Simulation summary

Formula & Symmetry & System & expt. & Functional & Remark & Result \\
\hline
AuAgHg2 & Pmm2 & - & - & r2SCAN meta-GGA & - & electronic DOS g(EF) 0.316 states/eV per atom \\
LiGe3O4 & Cmmm & at 20 GPa & - & DFT-LDA & - & DOS near EF (about ±0.2 eV) 0.190 states/eV per atom \\
BaSrTi2O6 & Amm2 & +1.5% uniaxial strain along [001] & - & PET-MAD-S 1.6 (machine-learned potential) & - & cell volume per atom 12.5 Å^3/atom \\
TiS2 & Pca2_1 & on the lattice of HfS2 & TiS2 (C6, P-3m1): electron mass 1.5 m_e (single crystal, 9e+20 carriers per cm³, 298 K, n-type, Ti-rich) & DFT-LDA & - & electron effective mass m* 1.73 mₑ \\
Sc2YN3 & I4/mmm & on the lattice of Sc2InN3 & - & DFT (PBEsol) & - & bulk modulus 237 GPa \\
ordered InSb0.5As0.5 & P-4m2 & - & - & DFT (PBEsol) & - & bulk modulus 49 GPa \\
ordered InSb0.25As0.75 & P-43m & +2% biaxial strain in the (001) plane & - & GFN1-xTB (tight binding) & - & elastic strain energy 2.343 meV atom⁻¹; average in-plane normal stress (+ tensile, − compressive) 0.648 GPa \\
Ba2SrTi3O9 & Cmmm & -1% biaxial strain in the (001) plane & - & MACE-MPA-0 (machine-learned potential) & - & cell volume per atom 12.7 Å^3/atom \\
TiW4 & C2/m & - & - & DFT (PBE) & - & minimum distance from Ti to its nearest neighbors 2.741 angstrom; distance from Ti to its farthest first-shell neighbor 2.775 angstrom \\
PtCuAl2 & P2_1 & +2.4% shear strain between [100] and [010] & - & DFT (PBEsol) & - & DOS near EF (about ±0.2 eV) 0.256 states/eV per atom; elastic strain energy 0.697 meV atom⁻¹; shear stress τ 0.770 GPa \\
ScGaO3 & Cm & - & - & HSE03 & - & calculated electronic band gap 4.39 eV \\
brownmillerite Sr2In2O5 & Ima2 & -0.8% uniaxial strain along [100] & unstrained Sr2In2O5 (Ima2): volume 15.46 Å³/atom (diffraction) & DFT (PBE) & - & cell volume per atom 16.4 Å^3/atom \\
WC-type MoP & - & -2% uniaxial strain along [11-20] & unstrained MoP (P-6m2): highest zone-centre phonon 409 cm⁻¹ (single crystal, Raman at room temperature) & MACE-MPA-0 (machine-learned potential) & without LO-TO splitting & highest Γ-point phonon frequency 230 1/cm \\
InPO4 & P3_121 & - & - & vdW-DF-cx & - & electron effective mass m* 0.50 mₑ \\
TaHfCN & R3m & on the lattice of TaNbCN & - & DFT (PBEsol) & - & DOS near EF (about ±0.2 eV) 0.278 states/eV per atom; average Fermi velocity 8.174 10⁵ m/s \\
TaC & P-62m & on the lattice of TaN & - & DFT (PBEsol) & - & DOS near EF (about ±0.2 eV) 0.666 states/eV per atom \\
CaLaVO4 & Aem2 & - & - & r2SCAN meta-GGA & - & maximum local spin moment 1.790 μB \\
GeO2 & P6_222 & on the lattice of TiO2 & - & r2SCAN meta-GGA & - & electron effective mass m* 0.30 mₑ \\
GeSi3C3Sn & P3m1 & +0.8% uniaxial strain along [11-20] & - & PBE+D3(BJ) & - & DOS near EF (about ±0.2 eV) 0.118 states/eV per atom; elastic strain energy 0.557 meV atom⁻¹; uniaxial stress (tension positive) 1.708 GPa \\
ordered Sn0.5Ge0.5 & P6_3/mmc & at 4.5 GPa & - & DFT (PBE) & doubtful & electronic DOS g(EF) 0.527 states/eV per atom \\
ordered Ga0.625Al0.375As & P3m1 & P3m1 order with 12% unlike pairs & - & DFT (PBE) & - & relative energy vs. the P3m1 ordering with 25% heteroatomic pairs -0.590 meV atom⁻¹ \\
Fe2SbPSe6 & - & 2D sheet & - & revPBE & - & DOS near EF (about ±0.2 eV) 0.800 states/eV per atom; electron spin polarization in an energy window around EF -89.71 %; maximum local spin moment 0.912 μB \\
SnGeSi & P3m1 & - & - & DFT (PBE) & - & cell volume per atom 26.6 Å^3/atom \\
FePtNi & P3m1 & -0.8% biaxial strain in the (11-20) plane & - & EAM (force field) & - & cell volume per atom 12.0 Å^3/atom \\
BSCCO-2212 (Bi2Sr2CaCu2O8) & I4/mmm & at 1.5 GPa & - & PBE+D3(BJ) & - & relative volume change -1.668 % \\
Ru5Ni & P-6m2 & - & - & DFT (PBE) & - & cell volume per atom 13.3 Å^3/atom \\
Ti2Ag & I4/mmm & - & formation enthalpy -6.901 kJ/mol (powder, direct synthesis calorimetry) & DFT (PBE) & doubtful: it includes the strain energy of another functional's geometry & formation enthalpy -0.05 eV atom⁻¹ \\
SnSi2O6 & C222 & +1.2% uniaxial strain along [010] & - & rigid-ion Morse (force field) & - & cell volume per atom 16.9 Å^3/atom \\
GaN & - & +2% biaxial strain in the (0001) plane & GaN (wurtzite, P63mc): a = 3.189, c = 5.186 Å (single crystal, 5e+19 carriers per cm³, 298 K, high-pressure grown platelets); unstrained GaN (P63mc): density 6.1 g/cm³ (298 K) & DFT (PBE) & - & lattice parameter a 3.283 angstrom; lattice parameter c 5.199 angstrom; density ρ 5.729 g/cm^3; average nearest-neighbor distance 1.980 angstrom; minimum distance from Ga to its nearest neighbors 1.980 angstrom; distance from Ga to its farthest first-shell neighbor 1.994 angstrom \\
GaYN2 & P3m1 & - & - & DFT (PBEsol) & - & calculated direct band gap 0.990 eV \\
Mg14SnSb & Amm2 & +1.2% biaxial strain in the (001) plane & - & PET-MAD-S 1.6 (machine-learned potential) & - & cell volume per atom 23.2 Å^3/atom \\
Mg2Lu & P63/mmc & - & - & TPSS & - & DOS near EF (about ±0.2 eV) 0.916 states/eV per atom \\